Computed values

| crystal | space group | case | experiment | theory | remark | result |
|---|---|---|---|---|---|---|
| monoclinic WMo2N3 | No. 12 | - | - | LAK | - | volume 10.3 Å³/atom |
| hexagonal RuNbCN | No. 187 | - | - | PBE | - | density of states within about 0.2 eV of the Fermi level 0.751 states/eV per atom; mean Fermi velocity 3.838 10⁵ m/s |
| hexagonal bismuth telluroiodide | No. 186 | - | BiTeI (trigonal layered ambient-pressure phase, P3m1): highest zone-centre phonon 150 cm⁻¹ (single crystal, polarised Raman spectroscopy) | r2SCAN+D3(BJ) | without LO-TO splitting | highest zone-center phonon frequency 157 cm-1 |
| tetragonal Ba2SrTi3O9 | No. 99 | +0.8% biaxial strain in the (001) plane | - | PET-MAD-S 1.6 (machine-learned potential) | - | energy relative to the unstrained cell 1.527 meV/atom; mean in-plane stress, positive in tension 2.417 GPa |
| In2GaN3 | P-3m1 | +2.25% biaxial strain in the (10-10) plane | - | PW91 | without LO-TO splitting | highest zone-center phonon frequency 525 cm-1 |
| rhombohedral TiAl2NbCo8 | No. 160 | - | - | MACE-MPA-0 (machine-learned potential) | - | formation energy -0.22 eV/atom |
| AuCu4In3 | P-6m2 | - | - | PET-OMat-S (machine-learned potential) | - | volume 18.2 Å³/atom |
| tetragonal ReMoO6 | No. 123 | +2.4% biaxial strain in the (001) plane, other dimensions held | - | PBEsol | - | density of states within about 0.2 eV of the Fermi level 0.168 states/eV per atom; mean in-plane stress, positive in tension 13.91 GPa |
| bismuth-V | - | - | Bi (R-3m): volume 35.07 Å³/atom (78 K, diffraction) | SevenNet-0 (machine-learned potential) | - | volume 31.8 Å³/atom |
| monoclinic zirconium tetrabromide | No. 13 | -3% biaxial strain in the (001) plane | - | r2SCAN+D3(BJ) | doubtful | hole mass (harmonic mean over directions) 1.301 m_e |
| PdSn | Pnma | - | volume 18.74 Å³/atom (diffraction) | PET-OMat-S (machine-learned potential) | - | volume 19.9 Å³/atom |
| rhombohedral Li2TaNbO6 | No. 146 | +0.8% biaxial strain in the (0001) plane | - | LDA | - | volume 10.3 Å³/atom |
| Cd5Zn2SSe6 | R3m | +1.5% biaxial strain in the (10-10) plane | - | PBEsol | - | volume 26.3 Å³/atom |
| NbWSe4 | - | sheet | - | r²SCAN | - | work function 5.49 eV |
| SiO2 | C2/c | -4.5% uniaxial strain along [010] | unstrained SiO2 (α): density 2.6 g/cm³ | PBEsol | - | lattice constant a 9.000 Å; lattice constant b 4.749 Å; density 2.345 g/cm³; mean distance to the nearest neighbour 1.615 Å; shortest distance from O to its first shell of neighbours 1.609 Å; longest distance from O to its first shell of neighbours 1.626 Å |
| hexagonal Y2SSe2 | No. 187 | - | - | PBE | - | hole mass (harmonic mean over directions) 0.296 m_e |
| trigonal Hf3Ta3C4 | No. 156 | - | - | PBE | - | density of states within about 0.2 eV of the Fermi level 0.456 states/eV per atom |
| Hf2ZrTiO8 | R3m | - | - | BLYP | - | mean electron effective mass 2.40 m_e |
| monoclinic TaNb2N3 | No. 8 | -2.4% biaxial strain in the (001) plane | - | r²SCAN | - | calculated band gap 0.00 eV |
| monoclinic magnesium tungstate | - | +0.8% biaxial strain in the (100) plane | - | r²SCAN | doubtful | hole mass (harmonic mean over directions) 3.839 m_e |
| trigonal VSiC2 | No. 156 | - | - | PET-MAD-S 1.6 (machine-learned potential) | without LO-TO splitting | highest zone-center phonon frequency 822 cm-1 |
| trigonal In2BN3 | No. 156 | - | - | SCAN | - | calculated band gap 0.48 eV |
| orthorhombic Cs3NiFeO4 | No. 63 | - | - | r²SCAN | - | net magnetic moment 0.33 μB/atom |
| Sr2PtSO6 | C2/m | - | - | PBEsol | without LO-TO splitting | highest zone-center phonon frequency 739 cm-1 |